First-principles data

* BaPtH6 [R-3m]: r2SCAN meta-GGA formation energy per atom -0.55 eV atom⁻¹
* SrCd2 [P63/mmc]: r2SCAN meta-GGA theoretical band-gap energy 0.00 eV
* BaPdPtO4 [Pnma], temperature: 300: Boltzmann equation in PET-MAD, on a structure that the potential relaxed and DFT didn't ratio of coherences' conductivity κC to total lattice thermal conductivity at 300 K (Boltzmann equation, machine-learned force field) 3 %, 4ph share of the total scattering rate of heat-carrying phonons at 300 K (phonon BTE with an ML potential) 4 %, MLIP-BTE mean free path Λ50 at 50% thermal conductivity accumulation at 300 K 23.5 nm
* LaIn2I5 [Amm2]: r2SCAN+rVV10 magnetic moment 0.00 μB per atom
* Y3Te4 [Pm-3m]: DFT (PBEsol) Allen–Dynes logarithmic average frequency 12.8 meV, electron–phonon coupling constant times mean square phonon energy 60 meV²
* NbBr2F2 [Immm]: the Bethe-Salpeter equation (on r2SCAN's bands) ΔEST 470.7 meV, Bethe-Salpeter binding energy Eb of the first singlet exciton 1.742 eV
* Sr2B2O5 [C2/c]: r2SCAN meta-GGA volume per atom 10.6 Å³/atom; vs measured: Sr2B2O5 (P21/c): volume 13.58 Å³/atom (diffraction)
* BaBeCl4 [C2/m]: r2SCAN+rVV10 formation energy per atom -2.37 eV atom⁻¹
* Mg2Mn3Se3S2 [I4/mmm]: HSE06 hybrid DFT theoretical band-gap energy 2.42 eV
* ThTe [Pm-3m]: DFT (PBEsol) magnetic moment 0.00 μB per atom
* LaNiC2 [Amm2]: r2SCAN+rVV10 formation energy per atom -0.36 eV atom⁻¹
* LiBaAl3 [I4mm]: DFT (PBEsol) volume per atom 23.2 Å³/atom
* TiTe [P-6m2]: rev-vdW-DF2 density 6.93 g/cm³, decomposition energy ΔEd (compound minus competing phases) 59 meV atom⁻¹, electronic DOS g(EF) 0.26 per eV per atom
* CuSi2P3 [Cmc21]: a calculation of effective masses (r2SCAN on HSE06+D3's structure, without spin-orbit coupling) average hole effective mass 0.69 m₀, DOS effective mass of electrons mde 1.37 m₀, effective electron mass mn* in the direction of lowest mass 0.36 m₀, largest principal value of the conduction-band effective mass tensor 0.44 m₀, energy separation to the next conduction band at the CBM 0.04 eV, density of states effective mass of holes mdh 1.26 m₀
* Hf2CSe [P63/mmc]: DFT (PBEsol) ρ(300 K) for 8 nm × 8 nm wire 41.1 uOhm cm
* Ca6PbSBr6Cl6 [R-3], temperature: 200: r2SCAN meta-GGA four-phonon (4ph) share of scattering among the phonons responsible for heat transport at 200 K from the Peierls–Boltzmann equation in r2SCAN 9 %, κ-weighted median phonon MFP (r2SCAN, BTE, 200 K) 26.3 nm